{"compound": "ZrGa", "space_group": "P-6m2, no. 187", "method": "PBE", "cell volume per atom [Å³/atom]": 20.1, "measured": "ZrGa (I41/amd): volume 19.20 Å³/atom (diffraction)"}
{"compound": "hafnium zirconate (HfZrO4)", "space_group": "I41/a, no. 88", "method": "PBEsol", "cell volume per atom [Å³/atom]": 10.9}
{"compound": "tin(IV) nitride (Sn3N4)", "space_group": "P31c, no. 159", "method": "PET-MAD-S 1.6 (machine-learned potential)", "formation energy from the elements [eV atom⁻¹]": 0.20}
{"compound": "wurtzite AlN", "space_group": "P63mc", "method": "PBE+D3", "calculated minimum direct band gap [eV]": 4.129, "measured": "band gap 6.2 eV (2H, 300 K)"}
{"compound": "InSc2YN4", "space_group": "R-3m, no. 166", "system": "under uniaxial strain of -3.6% in the [0001] direction", "method": "optB88-vdW", "average electron effective mass [m0]": 0.41}
{"compound": "TiZrHf2O8", "space_group": "P-42m, no. 111", "method": "HSE06", "calculated electronic band gap [eV]": 5.14}
{"compound": "InNaF4", "space_group": "R-3m, no. 166", "method": "PBEsol+D3(BJ)", "calculated electronic band gap [eV]": 4.24}
{"compound": "Ge2CO6", "space_group": "C222, no. 21", "system": "in the unit cell of Si2CO6", "method": "HSE06@PBE", "calculated minimum direct band gap [eV]": 6.142}
{"compound": "TiF", "space_group": "P63mc", "system": "at 10 GPa", "method": "PBEsol", "remark": "doubtful: it includes the strain energy of another functional's geometry", "enthalpy relative to the P42/mmc phase [meV atom⁻¹]": -133.9}
{"compound": "SnMn3C", "space_group": "Pm-3m, no. 221", "system": "(001) in-plane biaxial strain of -1%", "method": "LDA", "calculated electronic band gap [eV]": 0.00, "measured": "unstrained SnMn3C (Pm-3m): band gap 0 eV (a metal, no gap)"}
{"compound": "Os", "space_group": "P63/mmc", "system": "+3% biaxial strain in the (11-20) plane, other dimensions held", "method": "PBEsol", "lowest optical phonon frequency at Γ (imaginary shown as negative) [cm⁻¹]": 143.3}
{"compound": "Ti3Sr4O10", "space_group": "I4/mmm, no. 139", "system": "under uniaxial strain of -0.8% in the [100] direction", "method": "PBEsol", "average electron effective mass [m0]": 0.59}